DFT results

[PBEsol] trigonal ordered Cd0.5Zn0.5O(11-20) surface in P3m1, 6.8 Å thick: valence band maximum below the vacuum level = 5.89 eV
[WC] Pb3Sn2Se2Te3 in Imm2, (010) surface, 12.5 Å film: valence band maximum below the vacuum level = 4.19 eV
[rev-vdW-DF2] orthorhombic ordered GeS0.5Se0.5 in Pmc21, freestanding sheet, number of layers: 2 (remark: doubtful): valence band maximum below the vacuum level = 4.76 eV [experiment: GeS0.5Se0.5 (alloy, Pnma): ionisation energy = 5.6 eV (XPS)]
[HSE03] trigonal ordered InP0.5As0.5(11-20) surface in P3m1, 6.4 Å thick: valence band maximum below the vacuum level = 5.63 eV